| formula | symmetry | theory | remark | calculated bandgap [eV] | experimental value |
|---|---|---|---|---|---|
| Sn2Sb2Te5 | P-3m1 | HSE | - | 0.4 | - |
| Mg5SeS4 | I4/mmm | HSE | - | 3.5 | - |
| Nb2Te | #129 | r2SCAN+D4 | - | 0.0 | - |
| CuHg2InSe4 | #121 | r2SCAN+rVV10 | - | 0.0 | - |
| Sc3AgO | #140 | HSE | - | 0.0 | - |
| Dy4AsS3 | #221 | r²SCAN | 4f levels left out | 0.0 | - |
| CaAg2O4 | #88 | HSE | - | 2.5 | - |
| La2SbS5 | #2 | HSE | - | 0.0 | - |
| Li3SbO4 | #13 | DD-r2SCANH with spin-orbit coupling | - | 6.8 | - |
| SrTe3O8 | #84 | DD-r2SCANH with spin-orbit coupling | - | 4.5 | - |
| Ga7AlAs8 | F-43m | HSE | - | 1.4 | - |
| CsEr2Cu3Se5 | Cmcm | HSE | 4f levels left out | 2.1 | - |
| Ca2ZnGe2O7 | P-421m | HSE | - | 5.0 | - |
| Zn2GeSe4 | #82 | HSE | - | 2.0 | - |
| ZrTi2O6 | #1 | HSE | - | 4.4 | - |
| BaMgTe2O7 | Ama2 | HSE | - | 3.9 | - |
| Na3HfNbSi3O12 | #9 | HSE | - | 4.9 | - |
| Pb3O4 | #55 | an optimally tuned hybrid with spin-orbit coupling | - | 2.0 | Pb3O4 (P42/mbc): band gap = 2.1 eV (powder, optical) |
| Ba3SnN | #194 | r2SCANh | - | 0.0 | - |
| zircon ThGeO4 | - | DD-r2SCANH with spin-orbit coupling | - | 7.0 | - |
| YGeTe4 | Cmc21 | HSE | - | 0.0 | - |
| LiBi | #225 | r2SCAN+rVV10 | - | 0.0 | LiBi (P4/mmm): band gap = 0 eV (a metal, no gap) |
| Nd2(SO4)3 | #15 | HSE | 4f levels left out | 7.3 | - |
| AgIn3 | #166 | r²SCAN | - | 0.0 | - |